Experiment gives MoTe2 (P63/mmc) a volume of 24.96 Å³/atom (diffraction). Within LDA, beta-MoTe2 is found to have a cell volume per atom of 24.5 Å3/atom.